Calculated properties

PBEsol run on C15 LaRh2 in Fd-3m finished: phonon-limited resistivity at 300 K = 27.2 μΩ cm
r2SCAN, from the optical spectrum run on Au2GaAl3 in R3m finished: plasma energy of the free electrons = 7.67 eV
r2SCAN+rVV10 run on NbS2Br2 in P-1 finished: density-of-states mass of the electrons = 2.95 mₑ, electron mass in the lightest direction = 0.71 mₑ, electron mass in the heaviest direction = 14.3 mₑ, electrons' distance to the next band at their edge = 0.63 eV, density-of-states mass of the holes = 5.02 mₑ, hole mass in the lightest direction = 1.34 mₑ
r2SCAN+rVV10 run on NaS4Ti2 in P2/m finished: formation energy = -1.60 eV/atom
r2SCAN run on F4GaHg in P-1 finished: volume = 15.4 Å³/atom
r2SCAN run on BiTh in Fm-3m finished: calculated band gap = 0.00 eV
PBEsol run on N2O3Ti3 in Cmcm finished: volume = 11.3 Å³/atom
r2SCAN run on A15 Nb3Pt in Pm-3n finished: density = 11.38 g/cm³, cohesive energy = 6.70 eV/atom, states at Fermi level = 1.36 per eV per atom; vs experiment: density = 11.5 g/cm³
r2SCAN+rVV10 run on GaSbTeZn in R3m, temperature: 300, grain: 50 finished: lattice thermal conductivity in its best direction at 300 K by the Boltzmann equation in r2SCAN = 17.04 W/(m K), lattice thermal conductivity in its worst direction at 300 K by the Boltzmann equation in r2SCAN = 15.78 W/(m K), ratio of the best direction's lattice thermal conductivity to the worst's at 300 K by the Boltzmann equation in r2SCAN = 1.08, mean lattice thermal conductivity with one isotope of each element at 300 K by the Boltzmann equation in r2SCAN = 17.20 W/(m K), mean width of the phonons, as a share of their frequency, at 300 K by the Boltzmann equation in r2SCAN = 0.7 %, free path beyond which half of the heat is carried at 300 K by the Boltzmann equation in r2SCAN = 113.1 nm
r2SCAN+rVV10 run on MnS in P63/mmc finished: density-of-states mass of the electrons = 1.57 mₑ, electron mass in the lightest direction = 0.53 mₑ, electron mass in the heaviest direction = 1.21 mₑ, electrons' distance to the next band at their edge = 1.75 eV, density-of-states mass of the holes = 0.82 mₑ, hole mass in the lightest direction = 0.39 mₑ
r2SCAN+rVV10 run on Sb2O3 in Fd-3m finished: lowest optical vibration at Γ = 64 cm⁻¹, highest vibration at Γ, with the longitudinal shift = 789 cm⁻¹
r2SCAN run on CdGaSSb in R3m finished: electronic permittivity = 9.21
r2SCAN+rVV10 run on F3GaH3N in Aem2 finished: net magnetic moment = 0.00 μB/atom
r2SCAN run on Br2LiNa in Pmc2_1 finished: volume = 29.6 Å³/atom
r2SCAN+rVV10 run on chalcopyrite-type Sb2SnZn finished: volume = 31.1 Å³/atom
r2SCAN run on Ca3O9TiZr2 in P3c1 finished: formation energy = -3.52 eV/atom
r2SCAN+rVV10 run on Hf2TiN2Cl2 in R3m finished: formation energy = -1.84 eV/atom
r2SCAN run on Ba3Pb5S8 in R3m finished: formation energy = -1.31 eV/atom
r2SCAN run on AcLaO2Te in Cmcm finished: hole mass in the heaviest direction = 2.65 mₑ, holes' distance to the next band at their edge = 0.99 eV, electrons' least distance to the next band, among the states near their edge = 0.10 eV, holes' least distance to the next band, among the states near their edge = 0.00 eV, distance from the electrons' edge to the other spin's = 0.00 eV, distance from the holes' edge to the other spin's = 0.00 eV
r2SCAN run on Hf3InC in Pm-3m finished: density = 12.07 g/cm³, energy above competing phases = 111 meV/atom, cohesive energy = 6.36 eV/atom, states at Fermi level = 0.41 per eV per atom
r2SCAN run on LaNiIn4 in Cmcm finished: root-mean-square Fermi velocity = 6.35 10⁵ m/s, ratio of the highest to the lowest plasma frequency = 1.46
r2SCAN run on N3NaZr2 in P-3m1 finished: electronic permittivity = 7.31, lowest optical vibration at Γ = 94 cm⁻¹, highest vibration at Γ, with the longitudinal shift = 682 cm⁻¹, mean frequency of the polar vibrations = 259 cm⁻¹
r2SCAN+rVV10 run on GaGeSe in P6_3mc finished: hole mass in the heaviest direction = 1.15 mₑ, holes' distance to the next band at their edge = 0.16 eV, electrons' least distance to the next band, among the states near their edge = 0.55 eV, holes' least distance to the next band, among the states near their edge = 0.06 eV, distance from the electrons' edge to the other spin's = 0.00 eV, distance from the holes' edge to the other spin's = 0.00 eV
r2SCAN run on AgLiNb2O6 in R3 finished: volume = 11.7 Å³/atom
r2SCAN+rVV10 run on B2Ir3Th in P6/mmm finished: net magnetic moment = 0.03 μB/atom
r2SCAN run on Mg3O6W in R3 finished: electronic permittivity by r2SCAN = 3.84
r2SCAN run on B4GaMo2Sc in P-6m2 finished: formation energy = -0.60 eV/atom
r2SCAN+D4 run on BiCl3 in R32 finished: volume = 29.0 Å³/atom; vs experiment: BiCl3 (Pna21): volume = 27.58 Å³/atom (diffraction)
strained cells' stresses (r2SCAN) run on HSY in P-6m2, temperature: 300, bands: hse06, carriers: holes, doping: 19 finished: longitudinal modulus, as AMSET was given it = 196 GPa
r2SCAN run on CuC4N3 in Ima2 finished: static dielectric constant = 4.3
r2SCAN+rVV10 run on H4IrLi4 in I4/m finished: formation energy = -0.45 eV/atom
r2SCAN run on VMo11 in Immm finished: volume = 15.4 Å³/atom